Simulation summary

With r2SCAN+rVV10, we obtain for titanium diberyllide (P6/mmm) a volume of 11.3 Å³/atom. Calculations on Sc2RuSi2 (C2/m) with r2SCAN meta-GGA yield a resistivity at 300 K of 105.4 μΩ cm. With BEEF-vdW, we obtain for a H interstitial (H_i) in Sr2Pt7Ga12 (P-6) a binding energy of one added H atom of -0.44 eV, a volume that one added H atom takes up of 4.2 Å³ and a change of the cell's net moment with one H atom added of 0.00 μB. With r2SCAN meta-GGA, we obtain for CaCuO2 (P4/mmm) a volume of 11.6 Å³/atom. With r2SCAN+rVV10, we obtain for Bi3Se2Br (010) (Cmmm) (remark: perhaps lowered by a distortion) a surface energy of 0.24 J/m2. Calculations on zinc thiogallate (P-42m) with HSE06 hybrid DFT yield a calculated least direct gap of 3.24 eV and a calculated band gap with spin-orbit coupling of 3.21 eV. With r2SCAN meta-GGA, we obtain for Ba3FeN3 (P63/m) a formation energy of -0.74 eV/atom. Calculations on MgAl2GeN4 (I-42m) with PBE0 yield a magnetic moment of 0.00 μB/atom. With r2SCAN+rVV10, we obtain for TlLuTe2 (0001) (R-3m) a surface energy of 0.33 J/m2. With r2SCAN meta-GGA, we obtain for a neutral O vacancy defect (Vac_O) in sodium iridate (C2/m) (oxygen-rich environment) a formation energy of 3.55 eV. Calculations on CrZr3(P2O7)4 (P1) with HSE06 hybrid DFT yield a calculated least direct gap of 2.21 eV. Calculations on K6MnTe4 (P63mc) with r2SCAN+rVV10 yield a volume of 38.8 Å³/atom. Experimentally, it has a volume of 39.30 Å³/atom (diffraction).